Calculated properties

ordered Cd0.75Zn0.25S0.5Te0.5 (Pmm2, orthorhombic) by evGW0@r²SCAN => calculated band gap 1.6 eV
FrAgCu2TeSe (C2/m, monoclinic), m/n superlattice, m = 2, n = 2 by TASK => electron effective mass 0.56 electron masses
B3P2Bi (P3m1, trigonal) by DFT (PBEsol) => density of states within about 0.4 eV of the Fermi level 0.099 states/eV per atom
ScReNi4 intermetallic (F-43m, cubic) by AM05 => calculated band gap 0.0 eV
ordered Mg0.4Cd0.2Zn0.4O (R3m, rhombohedral) by DFT (PBEsol) => electron effective mass 0.19 electron masses
Cu2CdPbS2Se2 (Fmm2, orthorhombic) by DFT-LDA (remark: doubtful: it includes the strain energy of another functional's geometry) => formation energy -0.3 eV per atom
Zn3Al2S5Se (R3, rhombohedral), (0001) plane strained biaxially by -0.5% by r2SCAN meta-GGA => static dielectric constant 8
MgBi2HfO6 (magnesium bismuth hafnium oxide) (R3, rhombohedral), +1.5% [11-20]/[0001] shear strain by HSE06 hybrid DFT (remark: doubtful: the k-points may have missed a band edge, or a crossing of bands) => calculated band gap 4.4 eV
Y6CoO12 (R-3), on the lattice of Sc6CoO12 by r2SCAN meta-GGA => mean distance to the nearest neighbour 1.973 Å, mean distance from the Y site to its 7 nearest neighbours 2.188 Å
hexagonal Na3Sb by HSE06 hybrid DFT => lattice constant a 5.320 Å, lattice constant c 9.463 Å, density 2.731 g/cm³, mean distance to the nearest neighbour 3.113 Å, shortest distance from Sb to its first shell of neighbours 3.071 Å, longest distance from Sb to its first shell of neighbours 3.453 Å; vs experiment: a = 5.36, c = 9.5 Å (α, hexagonal), density 2.67 g/cm³ (Na3As type)
WSiO4 (I41md) by r2SCAN meta-GGA => lattice constant a 6.111 Å, lattice constant c 6.044 Å, density 8.120 g/cm³, mean distance to the nearest neighbour 1.786 Å, mean distance from W to its 6 nearest neighbours 2.021 Å
SrPdZn (P-6m2) by PET-OMat-S (machine-learned potential) => volume 25 Å³ per atom
cubic CdF2 by HSE06 hybrid DFT => calculated smallest direct gap 5.764 eV; vs experiment: smallest direct gap 8.7 eV
SnGeSi4 (P3m1, trigonal), under an applied pressure of 4 GPa by r2SCAN meta-GGA => change in volume -4.460 %
D019 MoCo3 (P63/mmc) by PBEsol+DMFT => calculated band gap 0.0 eV
WZrGe2 (tungsten zirconium germanide) (P-6m2, hexagonal) by r2SCAN meta-GGA => mean Fermi velocity 3.931 10⁵ m/s, Drude plasma energy (mean over directions) 4.759 eV, Drude plasma energy (in the basal plane) 5.173 eV, Drude plasma energy (along c) 3.798 eV, resistivity times mean free path, ρλ (mean over directions) 12.88 10⁻¹⁶ Ω m², resistivity times mean free path, ρλ (in the basal plane) 10.75 10⁻¹⁶ Ω m²
ordered MgHf0.5Ti0.5O3 (R3, rhombohedral) by r2SCAN meta-GGA => volume 11 Å³ per atom
GaNbO4 (C2/m), +4.5% biaxial strain in the (010) plane by DFT (PBEsol) => lowest optical phonon at the zone centre (negative if imaginary) 101.8 cm⁻¹
ZrCo2P2 (zirconium cobalt phosphide) (P-3m1, trigonal), ε_[11-20] = +1%, uniaxial by LAK => calculated band gap 0.0 eV
Li2CuBi intermetallic (F-43m, cubic) by HSE06 hybrid DFT (remark: doubtful) => calculated band gap 0.2 eV
CaO2 (calcium oxide) (Pna21, orthorhombic), biaxially strained by -3% in the (001) plane, cell otherwise fixed by HSE06 hybrid DFT => calculated band gap 6.0 eV
KGeP (R3m, rhombohedral) by PET-OMat-S (machine-learned potential) => elastic constant C44 18.59 GPa, Poisson's ratio (Hill average) 0.219, longitudinal speed of sound in a polycrystal 4.585 km/s, transverse speed of sound in a polycrystal 2.751 km/s, elastic Debye temperature 305.8 K
CuZnGe (copper zinc germanide) (F-43m, cubic) by DFT (PBEsol) (remark: without LO-TO splitting) => highest zone-center phonon 210 cm⁻¹
CsNaS (cesium sodium sulfide) (P42/mmc, tetragonal) by r2SCAN meta-GGA => calculated band gap 1.5 eV
Sr3Sc2O6 (I4/mmm), +2.4% biaxial strain in the (001) plane, other dimensions held by r2SCAN meta-GGA => static dielectric constant 42
SrMgSb (I4/mmm), at 2 GPa by SevenNet-0+D3(BJ) (machine-learned potential) => lowest optical phonon at the zone centre (negative if imaginary) 44.09 cm⁻¹
Ba2HfO4 (barium hafnium oxide) (I4/mmm, tetragonal) by G0W0+BSE => refractive index at 589 nm with excitons 2.104
NaLiS (sodium lithium sulfide) (F-43m, cubic) by rSCAN => formation energy -1.3 eV per atom
BiSbOS2 (P4/nmm, tetragonal), (001) plane strained biaxially by -1.5% by DFT-LDA => energy relative to the unstrained cell 6.382 meV/atom, mean in-plane stress, positive in tension -3.371 GPa
VF5 (vanadium fluoride) (P4/n, tetragonal) by r²SCAN+D3(BJ) (remark: without LO-TO splitting) => highest zone-center phonon 785 cm⁻¹
Hg6SeS5 (P1, triclinic) by r²SCAN+D3(BJ) => highest zone-centre vibration of the computed cell 348.4 cm⁻¹, energy of mixing from HgSe and HgS in the P3221 structure 2.964 meV/atom
La2AuSi3 (lanthanum gold silicide) (P-6m2, hexagonal) by PET-OMat-S (machine-learned potential) (remark: without LO-TO splitting) => highest zone-center phonon 321 cm⁻¹